Calculated properties

NbMoN2 (P-3m1, no. 164) | revTPSS | mean atomic volume: 10.5 Å^3/atom
Al3P2As (P3m1, no. 156), +1.5% uniaxial strain along [0001] | GFN1-xTB (tight binding) | mean atomic volume: 21.6 Å^3/atom
Ga3N2Sb (P3m1, no. 156), +0.75% biaxial strain in the (0001) plane | rev-vdW-DF2 | mean atomic volume: 16.8 Å^3/atom
PdNi3 (P4/mmm), -1.2% uniaxial strain along [110] | CHGNet 0.3.0 (machine-learned potential) | mean atomic volume: 12.0 Å^3/atom
Ba3SeTe2 (P3m1, no. 156), P3m1 order with 12% unlike pairs | PBEsol | mean atomic volume: 39.7 Å^3/atom
PdNi3SiGe3 (Pm, no. 6), +2.4% uniaxial strain along [100] | MACE-MPA-0 (machine-learned potential) | mean atomic volume: 14.0 Å^3/atom
GeSi2N4 (Pm, no. 6), -1.2% biaxial strain in the (001) plane | GFN1-xTB (tight binding) | mean atomic volume: 11.6 Å^3/atom
Sr6SnGeO2 (Pmma), Pmma order with 33% unlike pairs | SevenNet-l3i5 (machine-learned potential) | mean atomic volume: 27.1 Å^3/atom
KCuH2O2 (C2, no. 5) | PBE+D3(BJ) | mean atomic volume: 14.1 Å^3/atom
HgTaO3 (Pm-3m) | PBEsol | mean atomic volume: 12.8 Å^3/atom
GeBiSbTe4 (I-4m2, no. 119) | PBE | mean atomic volume: 33.3 Å^3/atom
ferroelectric LiNbO3 (R3c) | SevenNet-l3i5 (machine-learned potential) | mean atomic volume: 11.1 Å^3/atom; vs observed: volume 10.55 Å³/atom (diffraction)